| compound | symmetry | case | method | remark | result | measured |
|---|---|---|---|---|---|---|
| Li<sub>2</sub>Mg<sub>3</sub>As<sub>2</sub>S | P4/mmm, no. 123 | point defect Ge<sub>As</sub>, 1 in 8 | revPBE+D3(BJ) | doubtful: it includes the strain energy of another functional's geometry | ΔE<sub>sub</sub> 1.50 eV | - |
| MgZnO2 | P4/mmm | (110) surface, 8.6 Å film | DFT (LDA) | - | ionisation energy 4.73 eV | - |
| Zr2TiN3 | P-3m1 | - | DFT-PBE | doubtful: it includes the strain energy of another functional's geometry | formation enthalpy -1.78 eV atom⁻¹ | - |
| SiH | P-3m1, no. 164 | ultrathin sheet, 1 layer | DFT-r2SCAN | - | CBM depth below vacuum 2.82 eV | - |
| Nb<sub>3</sub>CN<sub>2</sub>(001) slab | Immm, no. 71 | 9.4 Å film | DFT-PBEsol | - | electron work function 3.49 eV | - |
| Mg<sub>3</sub>Lu | Pm-3m, no. 221 | - | DFT (LDA) | - | unit-cell edge length a 4.514 Å; density 4.475 g cm⁻³; mean nearest-neighbor separation 3.192 Å; minimum distance between any two atoms 3.192 Å | - |
| VMoN<sub>2</sub>(10-10) slab | P6<sub>3</sub>/mmc, no. 194 | 12.1 Å film | DFT-PBE | - | electron work function 4.57 eV | - |
| TiO<sub>2</sub>(001) slab | Pnma, no. 62 | 9.1 Å film | WC | - | ionisation energy 6.25 eV | TiO2 (P42/mnm): ionisation energy = 7.57 eV (single crystal, (001) face, UPS work function plus XPS valence-band edge) |